Calculated properties

* Ga3Al5P2As6 in R3m, Mg substituting for Al (site 4 of 5), 1 in 15: HSE06 hybrid DFT calculated widest gap near the Fermi level 1.697 eV, calculated gap between filled and empty levels 0.000 eV
* MgZn5SSe5 in Cm: HSE06 hybrid DFT calculated widest gap near the Fermi level 2.683 eV, calculated gap between filled and empty levels 2.683 eV
* orthorhombic lanthanum gallium oxide, Ba_La, 1-in-8 replacement: RS-DDH (remark: doubtful: the k-mesh, or the interpolation on it, may be too coarse) calculated widest gap near the Fermi level 4.862 eV [expt.: undoped LaGaO3 (orthorhombic perovskite, Pnma): band gap = 4.4 eV]
* wurtzite ZnSe in P63mc, Ca substituting for Zn, 1 in 24: HSE06 hybrid DFT calculated widest gap near the Fermi level 2.397 eV, calculated gap between filled and empty levels 2.397 eV [expt.: undoped ZnSe (wurtzite, P63mc): band gap = 2.8 eV (300 K, direct)]
* Ga4Al2BP7 in R3m: DD-r²SCANH calculated widest gap near the Fermi level 1.547 eV, calculated gap between filled and empty levels 1.547 eV
* ordered Mg0.75Zn0.25S in P-43m, Se_S, 1-in-16 replacement: M06-HF calculated widest gap near the Fermi level 8.352 eV, calculated gap between filled and empty levels 8.352 eV
* BaTl2S2 in R-3m, In_Tl, 1-in-14 replacement: BEEF-vdW calculated widest gap near the Fermi level 1.714 eV, calculated gap between filled and empty levels 1.714 eV
* Cs2NiBrCl5 in I4mm: LAK calculated widest gap near the Fermi level 5.090 eV, calculated gap between filled and empty levels 0.637 eV
* Co2MoSi3 in R3m, Sb substituting for Si (site 1 of 3), 1 in 12: HSE06 hybrid DFT calculated widest gap near the Fermi level 0.512 eV, calculated gap between filled and empty levels 0.000 eV
* Ca3PBr3 in Pm-3m, Cu_Ca, 4.76% Cu substitution: DFT (PBEsol) (remark: doubtful: the moment doesn't fit the electron count, so bands are partly filled on this k-mesh) calculated widest gap near the Fermi level 1.496 eV, calculated gap between filled and empty levels 0.000 eV
* beta-trilithium tantalate in C2/c, Ge_Ta, 1-in-4 replacement: GW (G0W0@r²SCAN) calculated widest gap near the Fermi level 3.578 eV, calculated gap between filled and empty levels 2.607 eV [expt.: undoped Li3TaO4 (C2/c): smallest direct gap = 4.85 eV (diffuse reflectance)]
* ordered Sn0.25Ge0.25Si0.5O2 in P2, vanadium atom occupying a tin lattice site, 1-in-4 replacement: HSE06 hybrid DFT calculated widest gap near the Fermi level 3.103 eV, calculated gap between filled and empty levels 3.103 eV, net spin moment of the cell 1 μB, largest spin moment on one atom 0.861 μB